Within GGA-PBEsol, CdHg3Mg4S2Se6 [Cm] (+1% uniaxial strain along [010]) (remark: doubtful: the gap is so narrow that the bands may be inverted) is found to have a harmonic mean of the directional hole effective masses of 0.146 m₀. Within LAK, Si2N2O [Cmc21] (+3.6% shear strain between [100] and [010]) is found to have an electron effective mass m* of 0.48 m₀. Within HSE, trigonal As2CoO6 [P-31m, No. 162] is found to have a maximum atom-resolved spin moment of 2.769 Bohr magnetons. As measured, it has an ordered moment of 2.66 μB (for Co, low-temperature neutron powder diffraction). trigonal hafnium cobalt nickel silicide Hf3Co2NiSi3 [P3m1, No. 156] was studied in MACE-MPA-0 (machine-learned potential), where its B_0 equals 143 GPa.